DFT results

## Ag3Cu2NiBi2 [#160]
DFT (LDA) results
DOS near E_F (about ±0.2 eV): 0.310 states/eV per atom

## SnGe2SeTe2 [Cm], +1.5% uniaxial strain along [010]
DFT-r2SCAN results
length of lattice vector a: 18.65 Å
unit-cell edge length b: 4.266 Å
c lattice constant: 4.346 Å
density: 5.813 g/cm³
mean nearest-neighbor separation: 2.744 Å
minimum first-shell distance around Ge: 2.613 Å

## TaZrTi2O8 [#89]
DFT-r2SCAN results
density: 6.667 g/cm³
mean nearest-neighbor separation: 1.954 Å
length of lattice vector a: 5.010 Å
c lattice constant: 4.920 Å
average Ta-site bond length (8 nearest neighbors): 2.113 Å

## MoPt4 [#87]
TPSS results
remark: doubtful: it includes the strain energy of another functional's geometry
E_f: -0.27 eV per atom

## C14H8O2 [#14]
evGW0@r2SCAN results
calculated minimum direct band gap: 5.095 eV

## TiRhCoCd [F-43m]
DFT-PBEsol results
E_f: -0.30 eV per atom

## RbTiBr3 [#194]
PET-OMat-S (machine-learned potential) results
lowest zone-center optical phonon frequency (negative if imaginary): -142.9 cm^-1

## TiAlO3 [#62], +4.5% (001) biaxial strain
PET-OMat-S (machine-learned potential) results
strain energy: 39.95 meV per atom
average of the two in-plane principal stresses (tension taken as positive): 13.94 GPa

## BaPt3Si [#129]
DFT-r2SCAN results
E_f: -0.83 eV per atom

## RbKSnCl6 [#82]
DFT-PBEsol results
lowest zone-center optical phonon frequency (negative if imaginary): 23.33 cm^-1
orientationally averaged electronic relative permittivity ε_r,∞: 2.945
isotropically averaged refractive index n(λ → ∞): 1.716

## AuAl2S3I [#8]
DFT-HSE06 results
calculated bandgap energy: 2.31 eV

## IrCu2Al4 [#65]
AM05 results
remark: doubtful: it includes the strain energy of another functional's geometry
E_f: -0.46 eV per atom

## magnesium nitride [#164], +3% biaxial (11-20) strain at constant perpendicular cell length
BLYP results
harmonic average of the effective mass of holes over crystal directions: 0.365 m_e
strain energy: 14.62 meV per atom
average of the two in-plane principal stresses (tension taken as positive): 6.107 GPa

## orthorhombic calcium titanate [#62]
mBEEF results
volume: 11.3 Å³ per atom
lab value: volume = 11.18 Å³/atom (diffraction)

## Ti3VCrN5 [R3m], +2% biaxial strain in the (0001) plane
WC results
calculated bandgap energy: 0.00 eV

## TiHf2S3Se3 [#146]
DFT-PBEsol results
remark: doubtful: the gap is so narrow that the bands may be inverted
average electron effective mass: 0.59 m_e

## NaLiHfF6 [#149]
DFT (LDA) results
E_f: -3.86 eV per atom

## Sn2H4O2SSe [#7]
DFT-r2SCAN results
calculated minimum direct band gap: 2.766 eV

## Mo2Rh3Co3 [#38]
TM results
remark: doubtful: it includes the strain energy of another functional's geometry
E_f: -0.10 eV per atom

## Cd4SnSe5 [#166], lattice fixed to that of Cd4SnS5
DFT-r2SCAN results
mean nearest-neighbor separation: 2.749 Å
average Se-site bond length (6 nearest neighbors): 2.766 Å

## GeO2 [Pa-3]
PET-OMat-S (machine-learned potential) results
speed of sound (longitudinal, polycrystalline): 8.065 km s⁻¹
transverse acoustic velocity v_T in polycrystalline form: 4.664 km s⁻¹
Debye temperature from elastic constants: 740.2 K
lab value: GeO2 (amorphous): longitudinal speed of sound = 3.61 km/s (290 K), transverse speed of sound = 2.21 km/s (290 K); GeO2 (tetragonal, P42/mnm): Debye temperature = 870 K

## Co2Ag2Ir3 [#8]
HISS results
calculated bandgap energy: 0.00 eV

## AsNS2F6 [#12], at 8 gigapascals
N12-SX results
calculated bandgap energy: 2.69 eV

## SrAuAs [#187], -1.2% (0001) biaxial strain
DFT-PBEsol results
volume: 24.0 Å³ per atom